Simulation summary

* CrBeLi4N4 (space group No. 82), spin polarization neglected: DFT-r2SCAN formation energy -0.71 eV per atom
* NaIO3 (space group No. 160): r²SCAN+rVV10 formation energy -0.90 eV per atom; vs observed: NaIO3 (Pnma): formation enthalpy -481.8 kJ/mol (298.15 K, National Bureau of Standards evaluation of thermochemical measurements)
* Na2K2SiSe4 (space group No. 81): r²SCAN+rVV10 formation energy -1.15 eV per atom
* MnFeOF3 (space group P-421m): r²SCAN+U formation energy -2.50 eV per atom